| formula | symmetry | case | method | remark | volume [Å³ per atom] | observed |
|---|---|---|---|---|---|---|
| RbCaSbCl6 | P312 | - | PET-OMAD-S+D3(BJ) (machine-learned potential) | doubtful: it relaxed to a cell whose proportions differ from the given one's by over 8% | 31 | - |
| Li2TlBiI4Br2 | P1 | - | GGA-PBEsol | - | 36 | - |
| 3C-aluminum nitride | - | - | SevenNet-l3i5 (machine-learned potential) | - | 11 | AlN (P63mc): volume 10.43 Å³/atom (diffraction) |
| CdCl₂O₂PbSn | Cm | - | DFT-LDA | - | 20 | - |
| Sc$_{4}$PTe$_{4}$ | C2/m, #12 | - | r2SCAN meta-GGA | - | 26 | - |
| YZrSb2 | C2/m | - | vdW-DF3-opt1 | - | 26 | - |
| TaTiRu$_{3}$Co$_{3}$ | P4mm, #99 | - | GGA-PBEsol | - | 13 | - |
| ZrMo$_{2}$C | P6$_{3}$/mmc, #194 | - | HSE06 hybrid DFT | - | 15 | - |
| InGa$_{2}$Al$_{2}$Sb$_{5}$ | R3m, #160 | - | r2SCAN meta-GGA | - | 30 | - |
| FePSe | Pmn2$_{1}$, #31 | - | r2SCAN meta-GGA | - | 15 | - |
| Au$_{3}$TaS$_{3}$Te | R3m, #160 | - | BEEF-vdW | - | 28 | - |
| Sc$_{2}$Te$_{2}$Se | Cc, #9 | - | HSE06 hybrid DFT | - | 28 | - |
| FePd2Cu | P4/mmm | -1.5% uniaxial strain along [001] | r2SCAN+rVV10 | - | 13 | - |
| PdAu$_{2}$Zn$_{2}$ | R-3m, #166 | P = 6 GPa | r2SCAN meta-GGA | - | 15 | - |
| CuInNO | Pmc2$_{1}$, #26 | - | GGA-PBEsol | - | 13 | - |
| BaLa3Pd | Pm-3m | - | AM05 | - | 39 | - |
| MoWTe$_{4}$ | P-6m2, #187 | superlattice, 1/1 stacking | r2SCAN+rVV10+SOC | - | 26 | - |
| BaMgS$_{2}$ | Pmmn, #59 | - | PET-MAD-S 1.6 (machine-learned potential) | - | 26 | - |
| SrCaY₂Au₄Zn₄ | C2/m, no. 12 | - | HSE06 hybrid DFT | - | 23 | - |
| Be$_{3}$ZnSeTe$_{3}$ | Pm, #6 | biaxial ε$_{∥}$ = +1%, (100) plane | GGA-PBEsol | - | 22 | - |
| YCo$_{2}$SiP | I4mm, #107 | - | HSE06 hybrid DFT | - | 14 | - |
| MoSi2-type Ti$_{2}$Pd | - | - | GGA-PBEsol | - | 16 | volume 16.00 Å³/atom (diffraction) |
| CaNiSi$_{2}$ | R3m, #160 | - | HSE06 hybrid DFT | - | 18 | - |
| Ag2PbGeS2Se2 | C2 | - | r2SCAN meta-GGA | - | 25 | - |